{"formula": "half-Heusler HfIrBi", "xc": "r²SCAN", "volume [Å³ per atom]": 22.0}
{"formula": "cubic ZnGaAl", "sg": "F-43m", "xc": "SevenNet-0 (machine-learned potential)", "volume [Å³ per atom]": 18.1}
{"formula": "chalcopyrite-type ZnSnSb2", "xc": "N12", "volume [Å³ per atom]": 31.3}
{"formula": "cubic YNi4In", "sg": "F-43m", "xc": "AM05+U", "volume [Å³ per atom]": 14.0}
{"formula": "ZrNbRe2", "sg": "P4/mmm", "xc": "mBEEF", "volume [Å³ per atom]": 16.5}
{"formula": "tetragonal LaZr2Ir2", "sg": "I4/mmm", "xc": "GGA-PBEsol", "volume [Å³ per atom]": 22.2}
{"formula": "CaTiAu2Ge", "sg": "I-4m2", "xc": "r²SCAN", "volume [Å³ per atom]": 20.1}
{"formula": "orthorhombic Al3AsSb2", "sg": "Imm2", "case": "under 3 GPa pressure", "xc": "GGA-PBEsol", "volume [Å³ per atom]": 25.8}
{"formula": "tetragonal WIr2Cu", "sg": "I4/mmm", "xc": "r2SCAN+SOC", "volume [Å³ per atom]": 14.0}
{"formula": "SrCaHg2Sn2", "sg": "P3m1", "xc": "HSE", "volume [Å³ per atom]": 27.8}
{"formula": "tetragonal Ti3Co2Cu", "sg": "P4/mmm", "case": "(001) plane strained biaxially by -1.5%", "xc": "r²SCAN", "volume [Å³ per atom]": 13.5}
{"formula": "KGaSe2", "sg": "C2/c", "case": "+0.8% biaxial strain in the (001) plane", "xc": "r²SCAN", "volume [Å³ per atom]": 30.7}
{"formula": "orthorhombic Ti3Ir2AgGaAl2", "sg": "Amm2", "xc": "HSE", "volume [Å³ per atom]": 15.3}
{"formula": "rhombohedral Sr3Ca3SnS8", "sg": "R-3m", "case": "under uniaxial strain of +3% in the [11-20] direction", "xc": "GGA-PBEsol", "volume [Å³ per atom]": 25.9}
{"formula": "orthorhombic K2CaH3F", "sg": "Immm", "case": "(001) plane strained biaxially by -0.5%", "xc": "PET-MAD-S 1.6 (machine-learned potential)", "volume [Å³ per atom]": 19.4}
{"formula": "orthorhombic NbMo5", "sg": "Cmmm", "xc": "r2SCAN+SOC", "volume [Å³ per atom]": 16.0}
{"formula": "rhombohedral ScAlN2", "sg": "R3m", "xc": "PET-OMat-S (machine-learned potential)", "volume [Å³ per atom]": 12.7}
{"formula": "rhombohedral RbPt2Se3", "sg": "R-3m", "xc": "PET-OMat-S (machine-learned potential)", "volume [Å³ per atom]": 28.3}
{"formula": "tetragonal MgCdPb2P4", "sg": "I-4", "xc": "r2SCAN+rVV10", "volume [Å³ per atom]": 26.4}
{"formula": "SiC", "sg": "Imm2", "case": "-0.8% biaxial strain in the (100) plane", "measured": "unstrained SiC (51-layer polytype, R3m): volume = 10.34 Å³/atom (diffraction)", "xc": "Tersoff (force field)", "remark": "doubtful: it relaxed to a cell whose proportions differ from the given one's by over 8%", "volume [Å³ per atom]": 10.3}
{"formula": "orthorhombic AlS", "sg": "Fmm2", "xc": "SevenNet-l3i5+D3(BJ) (machine-learned potential)", "volume [Å³ per atom]": 21.3}
{"formula": "cubic Ce3GaN", "sg": "Pm-3m", "xc": "r²SCAN", "remark": "doubtful", "volume [Å³ per atom]": 23.3}
{"formula": "SnSi2Ge3", "sg": "I-4m2", "case": "-1% uniaxial strain along [001]", "xc": "PET-OMat-S (machine-learned potential)", "volume [Å³ per atom]": 24.3}
{"formula": "triclinic Mg2Zn3CdSe4Te2", "sg": "P1", "xc": "GGA-PBEsol", "volume [Å³ per atom]": 26.4}